{"compound": "Sc2Ga2AlN5", "space_group": "R3m", "system": "on the lattice of In2Ga2AlN5", "method": "r²SCAN", "calculated smallest valence-to-conduction band gap at the same k-point [eV]": 2.693}
{"compound": "PdKCsH2", "space_group": "#107", "method": "LDA", "C33 [GPa]": 24.09, "C44 [GPa]": 2.58, "Poisson's ratio νH in the Hill approximation": 0.352, "longitudinal sound speed in the polycrystalline material [km s⁻¹]": 2.523, "transverse elastic wave velocity in the polycrystal [km s⁻¹]": 1.206, "Debye temperature ΘD from the average sound velocity [K]": 144.6}
{"compound": "AlLuK2O4", "space_group": "#10", "method": "r²SCAN", "total (electronic + ionic) dielectric constant": 27.5}
{"compound": "Zr4CN3", "space_group": "#47", "method": "PBEsol", "heat of formation [eV per atom]": -1.74}
{"compound": "InPdCoSc", "space_group": "#216", "method": "r²SCAN", "remark": "without LO-TO splitting", "highest-frequency Γ mode without LO–TO splitting [cm^-1]": 236}
{"compound": "MoW3C4", "space_group": "#35", "method": "PBEsol", "electrical resistivity at 300 K [uOhm cm]": 10.5}
{"compound": "AlGa2PSb2", "space_group": "#156", "method": "HISS", "remark": "without LO-TO splitting", "highest-frequency Γ mode without LO–TO splitting [cm^-1]": 372}
{"compound": "TiAg2BeS4", "space_group": "#121", "system": "-3% uniaxial strain along [100], other dimensions held", "method": "LDA", "calculated band gap Eg [eV]": 0.82}
{"compound": "SnCu2BeSe3S", "space_group": "#1", "method": "r²SCAN", "conduction-band effective mass [m_0]": 0.12}
{"compound": "AuTa4C2S", "space_group": "#187", "method": "r²SCAN", "electrical resistivity at 300 K [uOhm cm]": 38.9}
{"compound": "Ga2MgTe2Se2", "space_group": "#5", "method": "WC", "heat of formation [eV per atom]": -0.61}
{"compound": "Cu2Hf", "space_group": "#191", "system": "+2.25% biaxial strain in the (0001) plane", "method": "LDA", "lowest zone-center optical phonon frequency (negative if imaginary) [cm^-1]": 116.9}
{"compound": "Mg3BN3", "space_group": "P4/mmm", "system": "-2.4% uniaxial strain along [110]", "method": "PBEsol", "remark": "without LO-TO splitting", "highest-frequency Γ mode without LO–TO splitting [cm^-1]": 1746}
{"compound": "MgZn3Te4", "space_group": "Amm2", "method": "HSE06", "calculated smallest valence-to-conduction band gap at the same k-point [eV]": 2.356, "experimental value": "MgZn3Te4 (alloy, F-43m): band gap 2.4 eV (UV-vis-NIR transmittance)"}
{"compound": "GaY2Lu3N6", "space_group": "#187", "method": "HSE06", "calculated band gap Eg [eV]": 2.16}
{"compound": "γ-indium monoselenide", "space_group": "#160", "system": "+2.25% shear strain between [1-100] and [11-20]", "method": "r²SCAN+D3(BJ)", "lowest zone-center optical phonon frequency (negative if imaginary) [cm^-1]": 40.29}
{"compound": "TiZnLu2O6", "space_group": "#148", "method": "PBEsol", "remark": "without LO-TO splitting", "highest-frequency Γ mode without LO–TO splitting [cm^-1]": 701}
{"compound": "Ag2BC2", "space_group": "I4/mmm", "method": "HSE06", "B0 [GPa]": 58}
{"compound": "Ga2O3 (gallium(III) oxide)", "space_group": "#62", "method": "PBEsol", "remark": "without LO-TO splitting", "highest-frequency Γ mode without LO–TO splitting [cm^-1]": 771, "experimental value": "Ga2O3 (β, C2/m): highest zone-centre phonon 763 cm⁻¹ (298 K, Ag(10), highest Raman-active mode)"}
{"compound": "AlYF6", "space_group": "#225", "method": "PBEsol", "atomic volume [Å^3/atom]": 15.7}
{"compound": "GaNiLa2", "space_group": "#160", "method": "MACE-MPA-0 (machine-learned potential)", "remark": "doubtful: it relaxed to a cell whose proportions differ from the given one's by over 8%", "lowest zone-center optical phonon frequency (negative if imaginary) [cm^-1]": 81.13}
{"compound": "TaHfSi", "space_group": "#129", "method": "optB88-vdW", "heat of formation [eV per atom]": -0.60}
{"compound": "W2IrNiCu2Al2", "space_group": "P-4m2", "system": "on the lattice of Ti2IrNiCu2Al2", "method": "BLYP", "calculated band gap Eg [eV]": 0.00}
{"compound": "Zn3Ag2", "space_group": "#166", "method": "PBEsol", "D(E) averaged from about 0.2 eV below to about 0.2 eV above EF [states/eV per atom]": 0.220}
{"compound": "Hf2Ta3MoC6", "space_group": "P-3m1", "method": "PBEsol", "C33 [GPa]": 549.5, "C44 [GPa]": 257.2, "Poisson's ratio νH in the Hill approximation": 0.220, "longitudinal sound speed in the polycrystalline material [km s⁻¹]": 6.745, "transverse elastic wave velocity in the polycrystal [km s⁻¹]": 4.043, "Debye temperature ΘD from the average sound velocity [K]": 595.5}
{"compound": "MgIr2Sn2", "space_group": "P-3m1", "system": "+1.5% biaxial strain in the (11-20) plane, other dimensions held", "method": "HISS+SOC", "D(E) averaged from about 0.2 eV below to about 0.2 eV above EF [states/eV per atom]": 0.330, "E(ε) − E(0) [meV/atom]": 9.453, "average in-plane stress (tensile positive) [GPa]": 5.219}
{"compound": "CuCNS", "space_group": "#186", "system": "+1% biaxial strain in the (10-10) plane", "method": "r²SCAN", "E(ε) − E(0) [meV/atom]": 1.412, "average in-plane stress (tensile positive) [GPa]": 1.326}
{"compound": "SrMgScPt2", "space_group": "F222", "method": "HSE06", "D(E) averaged from about 0.4 eV below to about 0.4 eV above EF [states/eV per atom]": 0.403}
{"compound": "Al3InN3As", "space_group": "#6", "method": "PBEsol", "D(E) averaged from about 0.2 eV below to about 0.2 eV above EF [states/eV per atom]": 0.079, "GH [GPa]": 59.14, "aggregate Young's modulus Y (VRH) [GPa]": 154.4, "Poisson's ratio νH in the Hill approximation": 0.305, "HV (empirical estimate) [GPa]": 8.929, "longitudinal sound speed in the polycrystalline material [km s⁻¹]": 6.778}
{"compound": "Bi2O2Se", "space_group": "I4/mmm", "method": "r²SCAN", "remark": "without LO-TO splitting", "highest-frequency Γ mode without LO–TO splitting [cm^-1]": 435}
{"compound": "Sn2Sr3O7", "space_group": "#65", "method": "r²SCAN+rVV10", "atomic volume [Å^3/atom]": 14.2, "experimental value": "Sn2Sr3O7 (Cmcm): volume 14.12 Å³/atom (diffraction)"}
{"compound": "Pt3Pd3GeSi2", "space_group": "#174", "method": "SevenNet-0 (machine-learned potential)", "remark": "without LO-TO splitting", "highest-frequency Γ mode without LO–TO splitting [cm^-1]": 317}